{"compound": "SrCaSi", "space_group": "Pnma", "method": "DFT-PBE", "volume [Å³/atom]": 30, "experiment": "volume 30.63 Å³/atom (diffraction)"}
{"compound": "AlIn5PNAs3Sb", "space_group": "P1", "method": "PET-MAD-S 1.6 (machine-learned potential)", "volume [Å³/atom]": 25}